{"formula": "alpha-MgH2", "sg": "P42/mnm", "case": "at 4.5 GPa", "measured": "MgH2 (P42/mnm) at ambient pressure: density 1.4 g/cm³; MgH2 (tetragonal, P42/mnm) at ambient pressure: a = 4.517, c = 3.02 Å", "xc": "DFT (r2SCAN)", "lattice constant a [Å]": 4.341, "lattice constant c [Å]": 2.944, "density [g/cm³]": 1.575, "mean distance to the nearest neighbour [Å]": 1.870, "shortest distance from Mg to its first shell of neighbours [Å]": 1.870, "longest distance from Mg to its first shell of neighbours [Å]": 1.899}
{"formula": "tetragonal LaRhAs", "sg": "I41md", "case": "under biaxial strain of -2.25% in the (001) plane", "xc": "hybrid DFT (HSE06)", "density of states within about 0.2 eV of the Fermi level [states/eV per atom]": 0.344, "energy relative to the unstrained cell [meV/atom]": 7.940, "mean in-plane stress, positive in tension [GPa]": -2.766}
{"formula": "K6O2S", "sg": "P-31m", "case": "at 3 GPa", "xc": "hybrid DFT (HSE06)", "remark": "without LO-TO splitting", "highest zone-center phonon [cm⁻¹]": 340}
{"formula": "tetragonal Ga2GeSe", "sg": "I-42d", "case": "at 6 GPa", "xc": "MACE-MPA-0+D3(BJ) (machine-learned potential)", "remark": "without LO-TO splitting", "highest zone-center phonon [cm⁻¹]": 302}
{"formula": "Ti2W3", "sg": "R-3m", "case": "+3% biaxial strain in the (0001) plane, other dimensions held", "xc": "DFT (r2SCAN)", "density of states within about 0.2 eV of the Fermi level [states/eV per atom]": 1.158, "energy relative to the unstrained cell [meV/atom]": 41.78, "mean in-plane stress, positive in tension [GPa]": 12.89}
{"formula": "tetragonal CuGaS2", "sg": "I-42d", "case": "with the lattice vectors of CuInS2", "measured": "unstrained CuGaS2 (I-42d): band gap 2.33 eV", "xc": "HISS", "computed smallest direct gap [eV]": 2.118}
{"formula": "hexagonal Ni3N", "sg": "P-6m2", "xc": "DFT (r2SCAN)", "elastic constant C12 [GPa]": 146.2, "elastic constant C13 [GPa]": 130.9, "elastic constant C33 [GPa]": 372.2, "elastic constant C44 [GPa]": 62.44, "largest spin moment on one atom [μB]": 0.755, "Poisson's ratio (Hill average)": 0.319}
{"formula": "monoclinic NiSi", "sg": "C2/m", "case": "with the lattice vectors of PtSi", "xc": "hybrid DFT (HSE06)", "density of states within about 0.2 eV of the Fermi level [states/eV per atom]": 0.365, "mean Fermi velocity [10⁵ m/s]": 8.679}
{"formula": "rhombohedral Pb4S2SeTe", "sg": "R3m", "xc": "TASK", "computed band gap [eV]": 1.33}
{"formula": "tetragonal TiTaNbRu3", "sg": "P4mm", "xc": "MACE-MPA-0 (machine-learned potential)", "shear modulus (Hill average) [GPa]": 64.14, "Young's modulus (Hill average) [GPa]": 174.1, "elastic constant C11 [GPa]": 329.6, "elastic constant C12 [GPa]": 116.4, "elastic constant C13 [GPa]": 151.1, "elastic constant C33 [GPa]": 328.9}
{"formula": "orthorhombic MnCoPtNi", "sg": "Pmmm", "case": "under biaxial strain of +1.5% in the (001) plane", "xc": "MACE-MPA-0 (machine-learned potential)", "energy relative to the unstrained cell [meV/atom]": 4.623, "mean in-plane stress, positive in tension [GPa]": 3.718}
{"formula": "monoclinic Ga3Al2Bi2Sb3", "sg": "C2", "xc": "hybrid DFT (HSE06)", "formation energy [eV per atom]": -0.17}
{"formula": "tetragonal NiRh2Ga3", "sg": "P4/mmm", "xc": "rSCAN", "volume [Å³ per atom]": 13.0}
{"formula": "rhombohedral Sc2MgO4", "sg": "R3m", "xc": "MACE-MPA-0 (machine-learned potential)", "remark": "without LO-TO splitting", "highest zone-center phonon [cm⁻¹]": 584}
{"formula": "tetragonal CaMgS2", "sg": "P4/mmm", "case": "under biaxial strain of +2.4% in the (001) plane", "xc": "hybrid DFT (HSE06)", "lattice constant a [Å]": 3.966, "lattice constant c [Å]": 5.420, "density [g/cm³]": 2.503, "mean distance to the nearest neighbour [Å]": 2.710, "shortest distance from S to its first shell of neighbours [Å]": 2.710, "longest distance from S to its first shell of neighbours [Å]": 2.804}
{"formula": "Al5P3Sb2", "sg": "Imm2", "xc": "PET-OMAD-S (machine-learned potential)", "lowest optical phonon at the zone centre (negative if imaginary) [cm⁻¹]": 54.65, "mean lattice thermal conductivity at 300 K [W/(m K)]": 18.60, "mean lattice thermal conductivity at 300 K with a single isotope of each element [W/(m K)]": 18.79}
{"formula": "trigonal PbSiTeO6", "sg": "P312", "xc": "SevenNet-0 (machine-learned potential)", "remark": "without LO-TO splitting", "highest zone-center phonon [cm⁻¹]": 693}
{"formula": "rhombohedral Ga3AlBN5", "sg": "R3m", "xc": "DFT (r2SCAN)", "formation energy [eV per atom]": -0.74}
{"formula": "2H-SnS2", "sg": "P-3m1", "case": "-1.5% biaxial strain in the (0001) plane", "measured": "unstrained SnS2 (CdI2 type (C6), P-3m1): smallest direct gap 2.88 eV (direct transition, optical absorption)", "xc": "r2SCAN+rVV10", "computed smallest direct gap [eV]": 2.228}
{"formula": "Heusler MnCo2Si", "sg": "Fm-3m", "measured": "volume 11.09 Å³/atom (diffraction)", "xc": "DFT (LDA)", "volume [Å³ per atom]": 10.5}
{"formula": "trigonal Ca3Ag2", "sg": "P-3m1", "xc": "r2SCAN+SOC", "volume [Å³ per atom]": 29.7}
{"formula": "K2ZrRuO6", "sg": "Fm-3m", "xc": "MACE-MPA-0 (machine-learned potential)", "bulk modulus [GPa]": 142}
{"formula": "WC-type RuB", "case": "(11-20) plane strained biaxially by +3.6%, remaining dimensions unchanged", "xc": "hybrid DFT (HSE06)", "lowest optical phonon at the zone centre (negative if imaginary) [cm⁻¹]": 447.5}
{"formula": "L21 TaCo2Al", "xc": "DFT (r2SCAN)", "volume [Å³ per atom]": 13.0}